Calculated properties

monoclinic Mg3O6W in #7 by a learned potential, at 300 K with vibrations, on a structure that the potential relaxed and DFT didn't => volume at 300 K with vibrations by a learned potential 10.23 Å³ per atom
orthorhombic Al2B8Co7Fe2 in #71 by a learned potential, at 300 K with vibrations, on a structure that the potential relaxed and DFT didn't => volume at 300 K with vibrations by a learned potential 8.58 Å³ per atom
orthorhombic CoHfTa in #69 by a learned potential, at 300 K with vibrations, on a structure that the potential relaxed and DFT didn't => volume at 300 K with vibrations by a learned potential 16.57 Å³ per atom
rhombohedral Cd2Cu4Mg in #148 by a learned potential, at 300 K with vibrations, on a structure that the potential relaxed and DFT didn't => volume at 300 K with vibrations by a learned potential 15.36 Å³ per atom
zincblende AlSb by a learned potential, at 300 K with vibrations, on a structure that the potential relaxed and DFT didn't => volume at 300 K with vibrations by a learned potential 28.94 Å³ per atom [experiment: volume = 28.86 Å³/atom (diffraction)]
hexagonal Si2W by a learned potential, at 300 K with vibrations, on a structure that the potential relaxed and DFT didn't => volume at 300 K with vibrations by a learned potential 13.45 Å³ per atom [experiment: Si2W (I4/mmm): volume = 13.48 Å³/atom (diffraction)]
hexagonal CaOs6Si4 in #187 by a learned potential, at 300 K with vibrations, on a structure that the potential relaxed and DFT didn't => volume at 300 K with vibrations by a learned potential 14.86 Å³ per atom
cubic Ga3GeMg3Ni8Zr in #221 by a learned potential, at 300 K with vibrations, on a structure that the potential relaxed and DFT didn't => volume at 300 K with vibrations by a learned potential 13.20 Å³ per atom
cubic Ga3GeMg3NbNi8 in #221 by a learned potential, at 300 K with vibrations, on a structure that the potential relaxed and DFT didn't => volume at 300 K with vibrations by a learned potential 12.96 Å³ per atom
Ir2Si3Te3 in R-3 by a learned potential, at 300 K with vibrations, on a structure that the potential relaxed and DFT didn't => volume at 300 K with vibrations by a learned potential 21.26 Å³ per atom
hexagonal Si2V in #180 by a learned potential, at 300 K with vibrations, on a structure that the potential relaxed and DFT didn't => volume at 300 K with vibrations by a learned potential 12.75 Å³ per atom [experiment: volume = 12.82 Å³/atom (diffraction)]